Simulation summary

2H-AlP / MACE-MPA-0 (machine-learned potential) / Voigt–Reuss–Hill shear modulus 43.05 GPa / E_VRH 111.7 GPa / elastic stiffness coefficient c11 152.6 GPa / elastic stiffness coefficient c12 69.26 GPa / elastic stiffness coefficient c13 50.73 GPa / elastic stiffness coefficient c33 180.6 GPa
1T-Se₂Ti, +2% biaxial strain in the (0001) plane / DFT (r2SCAN) / density of states within about 0.2 eV of the Fermi energy 0.214 states/eV per atom / avg. Fermi velocity v_F 2.648 10⁵ m/s
FeAlN2O8 [C2] / DFT-PBE / cell volume per atom 11 Å3/atom
Rb2SiF6 [Fm-3m], on the lattice of K2SiF6 / HSE06@PBE / computed bandgap 10.2 eV
orthorhombic BaO₆Ru₂Sr [Amm2, no. 38], +2% uniaxial strain along [100] / MACE-MPA-0 (machine-learned potential) / cell volume per atom 13 Å3/atom
trigonal Al₂GaInN₄ [P3m1, no. 156], -2% biaxial strain in the (0001) plane / HSEsol / computed bandgap 2.2 eV
Ge4NBr4Cl, sheet / DFT-PBE (remark: doubtful) / E_vac − E_VBM 5.5 eV
S₄Se₂Sn₃, two-dimensional crystal / HSE06@PBE (remark: doubtful) / E_vac − E_VBM 6.6 eV
orthorhombic H₄Sn [Cmcm, no. 63] / DFT (LDA) / computed bandgap 0.0 eV
cubic perovskite BaMoO3 [Pm-3m] / DFT (LDA) / density of states within about 0.2 eV of the Fermi energy 0.384 states/eV per atom / Voigt–Reuss–Hill shear modulus 114.2 GPa / E_VRH 291.5 GPa / elastic stiffness coefficient c11 406.4 GPa / elastic stiffness coefficient c12 122.5 GPa / elastic stiffness coefficient c44 98.73 GPa [experiment: shear modulus 94 GPa (cubic perovskite)]
hexagonal SiTa [P6₃/mmc, no. 194] / optB86b-vdW / formation energy per atom -0.3 eV per atom
Ti [Fm-3m] / DFT (LDA) / incompressibility 125 GPa [experiment: Ti (hexagonal, P63/mmc): bulk modulus 105 GPa]
rhombohedral InSbSeTe₂ [R3m, no. 160], -1.5% uniaxial strain along [1-100] / PBE+D3(BJ) / strain energy 1.124 meV/atom / tension-positive uniaxial stress -0.828 GPa
cubic Au₄Ni [Im3̄m, no. 229] / WC (remark: doubtful: it includes the strain energy of another functional's geometry) / formation energy per atom 0.3 eV per atom
monoclinic Al₃InO₆ [Cm, no. 8] / DFT-PBE / electron effective mass 0.34 m_0
monoclinic Ga₅InN₆ [Cm, no. 8], on the lattice of InAl5N6 / DFT-PBE / electron effective mass 0.16 m_0
SbGa2P2As [Imm2] / DFT (r2SCAN) / computed bandgap 0.0 eV
trigonal MgO₂Zn [P3m1, no. 156], +3% biaxial strain in the (0001) plane / DFT-PBE / computed bandgap 1.7 eV [experiment: MgO2Zn (alloy, P63mc): band gap 4.5 eV (film)]
trigonal Al₃AsP₂ [P3m1, no. 156], -1.2% biaxial strain in the (0001) plane / mBJ / computed direct band gap 3.120 eV
Si7C [P-43m] / DFT-PBE / density of states within about 0.2 eV of the Fermi energy 0.049 states/eV per atom
trigonal MoPtSe₃Te [P3m1, no. 156] / DFT (r2SCAN) (remark: doubtful: it includes the strain energy of another functional's geometry) / formation energy per atom -0.2 eV per atom
orthorhombic Ag₈S [Immm, no. 71], started as Immm / DFT-PBEsol / formation energy per atom 0.2 eV per atom
InGa3O6 [R3], +1.2% biaxial strain in the (0001) plane / DFT-PBEsol / hole effective mass (harmonic mean over directions) 1.605 m_0 / strain energy 3.620 meV/atom / ⟨σ_∥⟩ (tension positive) 4.855 GPa
trigonal AuCuSn₂ [P3̄m1, no. 164] / revPBE+D3(BJ) / density of states within about 0.2 eV of the Fermi energy 0.319 states/eV per atom / avg. Fermi velocity v_F 11.39 10⁵ m/s